[PBEsol] GaAl4BP6 (space group P3m1): hole conductivity effective mass (directional harmonic mean) = 0.333 m0, VRH shear modulus G = 49.41 GPa, Hill Young's modulus EH = 125.7 GPa, elastic constant C11 = 158.0 GPa, elastic constant C12 = 57.90 GPa
[rSCAN] Na2CdBr4 (space group Cmmm) (remark: doubtful): hole conductivity effective mass (directional harmonic mean) = 1.946 m0
[PBEsol] LiNbO3-type MgTiO3 (space group R3c), +2% biaxial strain in the (0001) plane, other dimensions held: hole conductivity effective mass (directional harmonic mean) = 2.109 m0, elastic strain energy = 10.75 meV atom⁻¹, average in-plane stress (σxx + σyy)/2 (tensile > 0) = 8.096 GPa
[GLLB-SC] C6Al2Cl10N2S4 (space group P-1), under 2 GPa (remark: doubtful): hole conductivity effective mass (directional harmonic mean) = 4.717 m0
[revTPSS] Ba5P2OSe (space group P4/mmm): hole conductivity effective mass (directional harmonic mean) = 0.336 m0
[PBEsol] MgHgZnCdS4 (space group Cm): hole conductivity effective mass (directional harmonic mean) = 0.294 m0
[LAK] h-WO3 (space group P6/mmm), +2% equibiaxial strain in (11-20), other strain components zero (remark: doubtful): hole conductivity effective mass (directional harmonic mean) = 1.895 m0
[LDA] CAtN (space group R3m), same cell size and shape as CIN (remark: doubtful): hole conductivity effective mass (directional harmonic mean) = 1.020 m0
[r²SCAN] Cs2Na2HfSe4 (space group C222): hole conductivity effective mass (directional harmonic mean) = 1.423 m0
[r2SCAN+D3(BJ)] C14H8S6 (space group P21/c): hole conductivity effective mass (directional harmonic mean) = 2.150 m0
[MN15-L] NaMgYI6 (space group P312), on the lattice of NaMgBiI6: hole conductivity effective mass (directional harmonic mean) = 0.993 m0
[TASK] SrSbAsO6 (space group P312) (remark: doubtful): hole conductivity effective mass (directional harmonic mean) = 4.874 m0
[PBEsol] Mg2Pb2Zn3S7 (space group Cm): hole conductivity effective mass (directional harmonic mean) = 1.378 m0
[TM] BeCdSiO4 (space group I-4), same cell size and shape as BeCdGeO4: hole conductivity effective mass (directional harmonic mean) = 1.892 m0
[r²SCAN] In3GaAl2As6 (space group C222): hole conductivity effective mass (directional harmonic mean) = 0.138 m0
[MS-B86bl] Ag2Li2TiS4 (space group Aem2): hole conductivity effective mass (directional harmonic mean) = 1.028 m0
[TASK] NaCuCdS2 (space group P3m1) (remark: doubtful): hole conductivity effective mass (directional harmonic mean) = 0.475 m0
[LDA] Mg3Cd2ZnSe6 (space group P3m1): hole conductivity effective mass (directional harmonic mean) = 0.384 m0
[MGGAC] Lu2S3 (space group R-3m): hole conductivity effective mass (directional harmonic mean) = 0.830 m0, median energy of optical excitations = 6.767 eV
[LDA] alpha-CF4 (space group C2/c) (remark: doubtful): hole conductivity effective mass (directional harmonic mean) = 5.990 m0
[r²SCAN] InScB2N4 (space group P3m1): hole conductivity effective mass (directional harmonic mean) = 0.674 m0, median energy of optical excitations = 6.768 eV
[r²SCAN] YLuSi2O7 (space group C2): hole conductivity effective mass (directional harmonic mean) = 2.548 m0
[rSCAN] Ba3SrO4 (space group Amm2): hole conductivity effective mass (directional harmonic mean) = 2.068 m0
[HSE06] BaCaSbBr (space group R-3m) (remark: doubtful): hole conductivity effective mass (directional harmonic mean) = 2.944 m0
[PBEsol+D3] C10H6Tl2F4N4 (space group C2/m) (remark: doubtful): hole conductivity effective mass (directional harmonic mean) = 3.031 m0
[WC] zinc-blende BeSe (space group F-43m), -2% biaxial strain in the (111) plane: hole conductivity effective mass (directional harmonic mean) = 0.349 m0, elastic strain energy = 8.413 meV atom⁻¹, average in-plane stress (σxx + σyy)/2 (tensile > 0) = -4.104 GPa
[GFN1-xTB (tight binding)] 2H-WS2, +3.6% shear deformation between [11-20] and [1-100]: hole conductivity effective mass (directional harmonic mean) = 0.640 m0, elastic strain energy = 5.705 meV atom⁻¹, shearing stress = 2.969 GPa; vs measured: WS2 (single layer, P63/mmc): hole mass = 0.39 m_e (monolayer, film, 300 K, parabolic fit of ARPES bands)
[HSE06] alpha-AgGaO2 (space group R-3m), +2.25% biaxial strain in the (0001) plane (remark: doubtful): hole conductivity effective mass (directional harmonic mean) = 1.073 m0
[WC] HgTl2PbBr4 (space group C2/m): hole conductivity effective mass (directional harmonic mean) = 0.482 m0
[N12] InSnCrF6 (space group P3): hole conductivity effective mass (directional harmonic mean) = 4.531 m0, largest atomic spin magnetic moment = 2.781 μB
[MS0] GeSiO4 (space group Fdd2), +3% uniaxial deformation along [001], cell otherwise fixed: hole conductivity effective mass (directional harmonic mean) = 2.417 m0
[HSE06+D3] C13H16Ru (space group P212121), at 2 GPa (remark: doubtful): hole conductivity effective mass (directional harmonic mean) = 7.714 m0